Simulation summary

Task: estimate the GGA-PBEsol result for AgRh$_3$ (space group Pm$\bar{3}$m).
Answer: atomic volume 14 Å³ per atom

Q: What does PET-OMAD-S (machine-learned potential) give for Al$_4$As$_3$N (space group P$\bar{4}$3m)?
A: The atomic volume is 19 Å³ per atom.

Task: estimate the GFN1-xTB (tight binding) result for alpha-Ti (space group P6$_3$/mmc).
Answer: atomic volume 18 Å³ per atom
Experiment gives it a volume of 17.64 Å³/atom (diffraction).

Task: estimate the GGA-PBE result for TiNbGe (space group P3m1).
Answer: atomic volume 18 Å³ per atom

Q: What does GGA-PBE give for cubic ZnSe (uniaxial [001] strain of +2%)?
A: The atomic volume is 24 Å³ per atom.
In experiments on unstrained ZnSe (F-43m), the volume is 22.76 Å³/atom (diffraction).

Task: estimate the DFT-LDA result for AlCu (space group R$\bar{3}$m).
Answer: atomic volume 13 Å³ per atom
When AlCu (C2/m) is measured, the volume is 14.03 Å³/atom (diffraction).

Task: estimate the PBE+D3 result for MgZnO$_2$ (space group R3m).
Answer: atomic volume 12 Å³ per atom

Task: estimate the GGA-PBEsol result for KLiTe (space group P4/nmm).
Answer: atomic volume 29 Å³ per atom
As measured, KLiTe (P4/nmm) has a volume of 30.12 Å³/atom (diffraction).

Q: What does DFT-LDA give for Au$_2$SnIn (space group P3m1)?
A: The atomic volume is 23 Å³ per atom.

Task: estimate the GGA-PBEsol result for NaInSe$_2$ (space group I4/mcm).
Answer: atomic volume 25 Å³ per atom
In the lab, NaInSe2 (R-3m) shows a volume of 23.79 Å³/atom (diffraction).

Q: What does PET-OMAD-S (machine-learned potential) give for HfTi$_3$H$_8$ (space group I4/mmm) (remark: doubtful: it relaxed to a cell whose proportions differ from the given one's by over 8%)?
A: The atomic volume is 7 Å³ per atom.

Task: estimate the GGA-PBEsol result for ScAuAl (space group P6$_3$mc).
Answer: atomic volume 18 Å³ per atom

Q: What does LAK give for alpha-Mg (pressure: 0.5 GPa)?
A: The atomic volume is 22 Å³ per atom.
Experiment gives Mg (P63/mmc) at ambient pressure a volume of 23.24 Å³/atom (diffraction).

Q: What does r2SCAN+rVV10 give for C (space group R$\bar{3}$m) ((0001) biaxial strain, ε = -2%)?
A: The atomic volume is 9 Å³ per atom.
In the lab, unstrained C (Fd-3m) shows a volume of 5.67 Å³/atom (diffraction).

Task: estimate the GFN1-xTB (tight binding) result for rock-salt AgCl (space group Fm$\bar{3}$m) (P21/m symmetry prior to optimization).
Answer: atomic volume 22 Å³ per atom
In the lab, it shows a volume of 21.33 Å³/atom (diffraction).

Task: estimate the LAK result for L12 TiRh$_3$.
Answer: atomic volume 15 Å³ per atom
In experiments on it, the volume is 13.96 Å³/atom (diffraction).

Q: What does GGA-PBEsol give for Ga$_2$AlP$_3$ (space group I$\bar{4}$m2)?
A: The atomic volume is 20 Å³ per atom.

Task: estimate the PBE+D3(BJ) result for rhombohedral Sb (space group R$\bar{3}$m) (pressure: 1 GPa).
Answer: atomic volume 30 Å³ per atom
When Sb (R-3m) at ambient pressure is measured, the volume is 29.96 Å³/atom (4 K, diffraction).

Task: estimate the MACE-MPA-0 (machine-learned potential) result for rock-salt SrS (uniaxial [001] strain of +0.5%).
Answer: atomic volume 28 Å³ per atom
Measurements on unstrained SrS (Fm-3m) find a volume of 27.14 Å³/atom (diffraction).

Task: estimate the GGA-PBEsol result for Ti$_2$AlB (space group P6$_3$/mmc).
Answer: atomic volume 15 Å³ per atom

Q: What does DFT-LDA give for NaSnAs (space group P6$_3$mc)?
A: The atomic volume is 26 Å³ per atom.

Task: estimate the r²SCAN result for LaAlGe (space group I4$_1$md) (pressure: 1 GPa).
Answer: atomic volume 23 Å³ per atom
When LaAlGe (I41md) at ambient pressure is measured, the volume is 23.23 Å³/atom (diffraction).

Q: What does r²SCAN give for TaRhAl$_2$ (space group P4/mmm)?
A: The atomic volume is 15 Å³ per atom.

Task: estimate the PET-MAD-S 1.6 (machine-learned potential) result for Li2O (space group Fm-3m) (at 3 GPa).
Answer: atomic volume 8 Å³ per atom
As measured, Li2O (Fm-3m) at ambient pressure has a volume of 8.22 Å³/atom (diffraction).